Calculated properties

With vdW-DF2, we obtain for InCrO3 in R3c (+2% biaxial strain in the (10-10) plane) a largest local spin magnetic moment μ_spin of 2.826 μ_B. As measured, unstrained InCrO3 (Pnma) has an ordered moment of 2.5 μB (for Cr, 1.5 K, neutron powder diffraction).